{"formula": "Sc2V2GeSi", "sg": "P4mm", "case": "-1% uniaxial strain parallel to [100]", "xc": "DFT (PBE)", "total magnetic moment per atom [μ_B/atom]": 0.14}
{"formula": "PI3", "sg": "P63", "xc": "rev-vdW-DF2", "minimum optical phonon frequency ω_min at the Γ point (imaginary modes negative) [cm-1]": 32.99}
{"formula": "chalcopyrite CuGaSe2", "case": "(001) biaxial strain, ε∥ = +1.5%, ε⊥ = 0", "xc": "DFT (PBE)", "remark": "without LO-TO splitting", "highest-frequency Γ mode without LO–TO splitting [cm-1]": 219, "experiment": "unstrained CuGaSe2 (I-42d): highest zone-centre phonon = 257 cm⁻¹ (polarised infrared reflectivity)"}
{"formula": "In2ZnF4", "sg": "I4/mmm", "xc": "r2SCAN meta-GGA", "me* [m_0]": 0.42}
{"formula": "NiBr3", "sg": "R-3", "xc": "rev-vdW-DF2", "calculated energy band gap [eV]": 0.00}
{"formula": "Zn2PCl", "sg": "P3m1", "xc": "PET-OMAD-S+D3(BJ) (machine-learned potential)", "C44 [GPa]": 8.44}
{"formula": "Mo2BC", "sg": "I-4m2", "xc": "TPSS", "near-Fermi-level density of states (DOS, window half-width ≈ 0.2 eV) [states/eV per atom]": 0.449}
{"formula": "Mo6TiPt", "sg": "Pm-3", "xc": "DFT (PBEsol)", "remark": "doubtful", "near-Fermi-level density of states (DOS, window half-width ≈ 0.2 eV) [states/eV per atom]": 0.487}
{"formula": "C40 VSi2", "sg": "P6422", "case": "-4.5% biaxial strain in the (10-10) plane, other dimensions held", "xc": "r2SCAN meta-GGA", "calculated energy band gap [eV]": 0.00, "experiment": "unstrained VSi2 (P6222): band gap = 0 eV (a metal, no gap)"}
{"formula": "LaLuO3", "sg": "P63/mmc", "xc": "DFT (PBE)", "atomic volume [Å^3/atom]": 16.4}
{"formula": "L10 NiCu", "sg": "P4/mmm", "xc": "PET-OMat-S (machine-learned potential)", "atomic volume [Å^3/atom]": 11.2}
{"formula": "TiSiO4", "sg": "I-4", "case": "fixed GeSiO4 cell", "xc": "PBE+U", "calculated energy band gap [eV]": 4.56}
{"formula": "BeZnSe2", "sg": "P3m1", "xc": "HSE06@PBE", "calculated energy band gap [eV]": 3.35}
{"formula": "CdPbS2", "sg": "P4/mmm", "xc": "DFT-LDA", "near-Fermi-level density of states (DOS, window half-width ≈ 0.2 eV) [states/eV per atom]": 0.137}
{"formula": "gray As", "sg": "R-3m", "xc": "DFT-LDA", "remark": "doubtful: it includes the strain energy of another functional's geometry", "total-energy difference E − E_Cmce [meV/atom]": -55.89}
{"formula": "CuPt-type In0.5Ga0.5As", "xc": "DFT (PBE)", "atomic volume [Å^3/atom]": 26.7}
{"formula": "GeO2", "sg": "C2/c", "xc": "r2SCAN meta-GGA", "atomic volume [Å^3/atom]": 15.4, "experiment": "GeO2 (P42/mnm): volume = 9.22 Å³/atom (diffraction)"}
{"formula": "LiCuSn2", "sg": "P-3m1", "xc": "DFT (PBEsol)", "atomic volume [Å^3/atom]": 20.9}
{"formula": "AlBP2", "sg": "P-3m1", "case": "under 4 GPa", "xc": "PBE+D3(BJ)", "atomic volume [Å^3/atom]": 13.7}
{"formula": "Ga5AlN6", "sg": "Cm", "case": "+2.4% biaxial strain in the (001) plane, other dimensions held", "xc": "DFT (PBE)", "me* [m_0]": 0.16}
{"formula": "AuNi2SbO4", "sg": "P2/m", "xc": "MACE-MPA-0 (machine-learned potential)", "VRH shear modulus G [GPa]": 36.88, "aggregate Young's modulus Y (VRH) [GPa]": 99.56}
{"formula": "WMoS2Se2", "sg": "P-6m2", "xc": "PBE+D3(BJ)", "calculated direct band gap [eV]": 0.695, "experiment": "WMoS2Se2 (alloy, P63/mmc): optical gap = 1.74 eV (nanostructure, UV-Vis absorbance)"}
{"formula": "SrAl2NbO6", "sg": "I-42m", "xc": "LAK", "calculated energy band gap [eV]": 0.00}
{"formula": "InGa4AlP6", "sg": "R3", "xc": "DFT (PBEsol)", "calculated energy band gap [eV]": 1.23}
{"formula": "fluorite HfO2", "xc": "SevenNet-0 (machine-learned potential)", "atomic volume [Å^3/atom]": 10.9, "experiment": "volume = 11.15 Å³/atom (diffraction)"}
{"formula": "VAsCl", "sg": "P3m1", "xc": "DFT-LDA", "near-Fermi-level density of states (DOS, window half-width ≈ 0.2 eV) [states/eV per atom]": 0.714, "maximum local spin moment [μ_B]": 0.001}
{"formula": "NaNbO3", "sg": "Pm-3m", "xc": "DFT (PBE)", "remark": "doubtful", "me* [m_0]": 0.40}
{"formula": "IrPdSi2", "sg": "Pmn21", "case": "under biaxial strain of -3% in the (001) plane", "xc": "r2SCAN meta-GGA", "atomic volume [Å^3/atom]": 14.0}
{"formula": "ordered AlAs0.5Sb0.5", "sg": "P-4m2", "xc": "r2SCAN meta-GGA", "atomic volume [Å^3/atom]": 26.1}
{"formula": "WSSe", "sg": "R3m", "xc": "PBE+D3(BJ)", "calculated direct band gap [eV]": 1.818, "experiment": "WSSe (alloy, P63/mmc): optical gap = 1.77 eV (1 layer, micro-photoluminescence peak)"}
{"formula": "LuGe2TaO6", "sg": "Fm-3m", "xc": "MACE-MPA-0 (machine-learned potential)", "remark": "without LO-TO splitting", "highest-frequency Γ mode without LO–TO splitting [cm-1]": 872}
{"formula": "Fe2CoNi", "sg": "Pmmm", "case": "under biaxial strain of -1% in the (001) plane", "xc": "DFT-LDA", "first-shell Fe bond distance (max.) [angstrom]": 2.490, "ε⊥ (normal to the (001) plane) [%]": 0.595}